When a (0001)-oriented surface of lonsdaleite Si (15.8 Å film with H-terminated surfaces) is calculated with HSE06@PBE, the ionization energy is 4.81 eV. When the (110) surface of rock-salt MgS in Fm-3m (5.5 Å film) is calculated with PBE+D3(BJ), the ionization energy is 4.75 eV. When the (100) surface of HfO2 in P42/nmc (5.3 Å film) is calculated with LDA, the ionization energy is 4.97 eV. When an isolated sheet of ordered BiSbSe0.5Te2.5 in Cm (thickness 1 layer) is calculated with optB86b-vdW (remark: doubtful), the ionization energy is 5.24 eV. When Si at the Sb position (site 3 of 4) in a sheet of Sb6SSe4Te4 (Si doping level: 16.7%) is calculated with r2SCAN+D3(BJ)-ATM (remark: doubtful), the ionization energy is 4.88 eV. When the (11-20) surface of Ga3Al2As3Sb2 in R3m (6.2 Å film) is calculated with PBE+D3(BJ), the ionization energy is 4.84 eV. We ran PBE on a (010)-oriented surface of ordered AlAs0.75Sb0.25 in Cm (film thickness 10.4 Å) and found that its ionization energy is 5.15 eV. We ran PBEsol on a neutral Hf-on-Zr antisite in a sheet of HfZrSe4 (36-atom cell) and found that its ionization energy is 5.49 eV. We ran PBE on an isolated sheet of ZrPI (remark: doubtful) and found that its ionization energy is 6.49 eV. When an isolated sheet of BiSbSeTe2 in R3m (thickness 1 layer) is calculated with PBE0@PBE (remark: doubtful), the ionization energy is 5.56 eV. We ran PBE on a (110)-oriented surface of zinc-blende Si0.5Ge0.5 (11.7 Å film with H-terminated surfaces) and found that its ionization energy is 4.46 eV. When a sheet of In4Te2SeS in Pm (1 layer) is calculated with LDA, the ionization energy is 5.90 eV. We ran PBEsol on a (11-20)-oriented surface of ScAlO3 in R3c (film thickness 10.1 Å) and found that its ionization energy is 6.67 eV. When a sheet of Sn2S3Se in Pm (2 layers) is calculated with r2SCAN+rVV10 (remark: doubtful), the ionization energy is 6.45 eV. When an isolated sheet of TlGaGe2Te2 in R3m (thickness 1 layer) is calculated with HSE03 (remark: doubtful), the ionization energy is 5.20 eV. When a (010)-oriented surface of ordered AlP0.25As0.25Sb0.5 in Cm (film thickness 6.2 Å) is calculated with r²SCAN, the ionization energy is 5.31 eV. When a neutral In vacancy in a sheet of InTe (periodic cell with 36 atoms) is calculated with HSE06+D3(BJ), the ionization energy is 5.73 eV. When the (11-20) surface of ZnSiN2 in P3m1 (6.1 Å film) is calculated with HSEsol, the ionization energy is 6.18 eV. We ran SCAN on the (0001) surface of Li3Bi in P63/mmc (4.2 Å film) and found that its ionization energy is 3.00 eV. In the lab, Li3Bi (Fm-3m) shows an ionisation energy of 3.6 eV (photoemissive threshold). We ran HSE06@PBE on a thin (0001)-oriented layer of SrCd2P2 (roughly 15 angstroms thick, using the ordered phase's crystallographic axes, outermost cadmium atoms replaced by lead) and found that its ionization energy is 3.79 eV. We ran WC on a (10-10)-oriented surface of wurtzite GaP in P6_3mc (film thickness 13.4 Å) and found that its ionization energy is 5.26 eV. Experimentally, GaP (F-43m) has an ionisation energy of 6.01 eV. When a (100)-oriented surface of Ga3PAs2 in I-4m2 (film thickness 4.0 Å) is calculated with PBEsol+D3, the ionization energy is 5.26 eV. When the (11-20) surface of CuPt-ordered In2AsSb in R3m (8.9 Å film) is calculated with PBEsol, the ionization energy is 4.75 eV. We ran PBE on a (11-20)-oriented surface of ordered AlAs0.5Sb0.5 in R3m (film thickness 12.7 Å) and found that its ionization energy is 4.96 eV. We ran HSE06@PBE on an isolated sheet of ordered Sn0.5Ge0.5S2 in P2/m (2 ML) and found that its ionization energy is 7.02 eV. We ran LDA on a (100)-oriented surface of AlB2N3 in Imm2 (film thickness 8.2 Å) and found that its ionization energy is 5.96 eV. When the (010) surface of Ga2AsP in Cm (11.7 Å film) is calculated with rSCAN, the ionization energy is 5.48 eV. We ran r2SCAN+D3(BJ) on an isolated sheet of Sb2Te3 in R-3m (2 ML) and found that its ionization energy is 4.69 eV. When an isolated sheet of antimonselite (Sb2Se3) (thickness 1 layer) is calculated with r2SCAN+D3(BJ), the ionization energy is 5.40 eV. In experiments on Sb2Se3 (orthorhombic, Pbnm setting, Pnma), the ionisation energy is 5.13 eV ((100) face, XPS valence band edge and secondary electron cut-off). When a (010)-oriented surface of Hg2ZnTe3 in Imm2 (film thickness 6.7 Å) is calculated with LDA, the ionization energy is 5.11 eV. We ran PBE+D4 on an isolated sheet of β-GaSe (3 ML) and found that its ionization energy is 5.39 eV. Experiment gives GaSe (phase not stated) an ionisation energy of 5.4 eV. We ran HSEsol on a (110)-oriented surface of orthorhombic tridymite (SiO2) in C222_1 (film thickness 13.1 Å) and found that its ionization energy is 7.66 eV. When SiO2 (amorphous) is measured, the ionisation energy is 9.4 eV.